{"compound": "Be2Al6O11 (beryllium aluminum oxide)", "space_group": "P21, No. 4", "method": "r²SCAN", "magnetic moment [μB/atom]": 0.00}
{"compound": "SrScRhS4", "space_group": "P21/m", "method": "r²SCAN", "volume [Å³/atom]": 22.6}
{"compound": "intermetallic Co8Ni5", "space_group": "R-3m, No. 166", "method": "r²SCAN", "computed band gap [eV]": 0.00}
{"compound": "LuAg3Br6 (lutetium silver bromide)", "space_group": "R-3, No. 148", "method": "r2SCAN+rVV10", "formation energy [eV/atom]": -1.06}
{"compound": "β-AgIO3", "method": "r2SCAN+rVV10", "volume [Å³/atom]": 15.0, "experimental value": "AgIO3 (Pca21): volume = 15.94 Å³/atom (diffraction)"}
{"compound": "CuFeRu2O6 (copper iron ruthenium oxide)", "space_group": "C2/m, No. 12", "method": "r2SCAN+U", "formation energy [eV/atom]": -1.25}
{"compound": "CuPtSe2", "space_group": "Pmmm", "method": "r2SCAN+rVV10", "density [g/cm³]": 8.21, "cohesive energy [eV/atom]": 4.11, "states at Fermi level [per eV per atom]": 0.306}
{"compound": "B3 N1 O3", "space_group": "P63/mmc, No. 194", "method": "r²SCAN", "magnetic moment [μB/atom]": 0.00}